[PET-MAD-S 1.6 (machine-learned potential)] OsRuAl4 (C2/m), +1.2% shear strain between [010] and [100]: energy relative to the unstrained cell = 0.928 meV/atom, shear stress = 1.867 GPa
[AM05] tetragonal LaOCl (P4/nmm), -3% biaxial strain in the (001) plane: energy relative to the unstrained cell = 15.31 meV/atom, mean in-plane stress, positive in tension = -4.394 GPa
[rigid-ion Morse (force field)] cubic BaZrO3 (Pm-3m): bulk modulus = 181 GPa
[DFT-r2SCAN] ScTeCl, sheet (remark: without LO-TO splitting): top optical phonon = 300 cm⁻¹
[AM05] ScTaCd2As2 (F222): density of states within about 0.2 eV of the Fermi level = 0.761 states/eV per atom
[DFT (LDA)] laffittite (AgHgAsS3): calculated smallest direct gap = 1.040 eV [experimental value: band gap 1.9 eV (powder)]
[DFT-PBE] Ba2PCl (R-3m): calculated smallest direct gap = 1.007 eV
[HSE06@PBE] GaB3N3As (Cm), at 4 gigapascals (remark: doubtful: the step to a band edge, which was taken from another method's bands, may not hold here): calculated smallest direct gap = 1.221 eV
[DFT-r2SCAN] ω-titanium: volume = 17 Å³ per atom [experimental value: Ti (P63/mmc): volume 17.64 Å³/atom (diffraction)]
[DFT-PBEsol] defect chalcopyrite HgAl2Se4, +3% equibiaxial strain in (110), other strain components zero: calculated smallest direct gap = 1.292 eV
[DFT-PBE] RhCo2 (P-6m2): density of states within about 0.4 eV of the Fermi level = 1.127 states/eV per atom, spin polarisation near the Fermi level = -30.17 %, largest spin moment on one atom = 1.931 μB
[PET-MAD-S 1.6 (machine-learned potential)] WC-type niobium nitride (P-6m2), (0001) in-plane biaxial strain of +2%: energy relative to the unstrained cell = 16.16 meV/atom, mean in-plane stress, positive in tension = 11.86 GPa
[DFT-PBE] AlBi2FeO6 (R3): net moment = 0.5 μB per atom
[DFT-PBEsol] AlGeSiO6 (P2): calculated band gap = 0.0 eV
[DFT-r2SCAN] ordered W0.5Mo0.5Pt (Pm): volume = 15 Å³ per atom
[GLLB-SC] rhombohedral BiAlO3 (R3c), uniaxial strain ε = -1.2% along [0001]: mean electron mass = 0.43 electron masses
[HSE06@PBE] zirconium dioxide (ZrO2) (Pca21), +2% equibiaxial strain in (001), other strain components zero: calculated smallest direct gap = 6.073 eV [experimental value: unstrained ZrO2 (monoclinic, P21/c): smallest direct gap 5.3 eV (electron energy loss spectroscopy)]
[MS2] Cs2TlMnCl6 (Fm-3m): density of states within about 0.2 eV of the Fermi level = 0.216 states/eV per atom, spin polarisation near the Fermi level = 100 %, largest spin moment on one atom = 3.815 μB
[DFT-PBEsol] thallium monoselenide (TlSe) (P63/mmc), (0001) in-plane biaxial strain of -0.5%: density of states within about 0.2 eV of the Fermi level = 0.507 states/eV per atom, mean Fermi velocity = 5.647 10⁵ m/s
[DFT-r2SCAN] hexagonal iron germanide, spin-paired calculation (remark: doubtful): density of states within about 0.4 eV of the Fermi level = 1.498 states/eV per atom
[DFT-r2SCAN] cuprite (copper(I) oxide): shear modulus (Hill average) = 7.34 GPa, Young's modulus (Hill average) = 21.60 GPa, elastic constant C11 = 139.1 GPa, elastic constant C12 = 121.4 GPa, elastic constant C44 = 6.48 GPa [experimental value: shear modulus 10.3 GPa (Cu2O type, 293 K, Hill average from single-crystal elastic constants, ultrasonic pulse), Young's modulus 30.12 GPa (cuprite), C11 126.1 GPa (cuprite, 293 K), C12 105 GPa (cuprite, simple cubic, quoted earlier experiment), C44 13.6 GPa (cuprite, 293 K)]
[DFT (LDA)] Sn5SiGe6 (P3m1), -3% biaxial strain in the (11-20) plane, other dimensions held (remark: doubtful): energy relative to the unstrained cell = 23.00 meV/atom
[SevenNet-l3i5 (machine-learned potential)] Nb5P6 (P63/mcm): shear modulus (Hill average) = 50.51 GPa, Young's modulus (Hill average) = 130.8 GPa, elastic constant C11 = 178.9 GPa, elastic constant C12 = 89.72 GPa, elastic constant C13 = 80.52 GPa, elastic constant C33 = 122.3 GPa
[DFT-PBEsol] CePd2Si2 (I4/mmm), (001) in-plane biaxial strain of -1.6%: density of states at the Fermi level = 1.135 states/eV per atom, energy relative to the unstrained cell = 4.746 meV/atom, mean in-plane stress, positive in tension = -2.704 GPa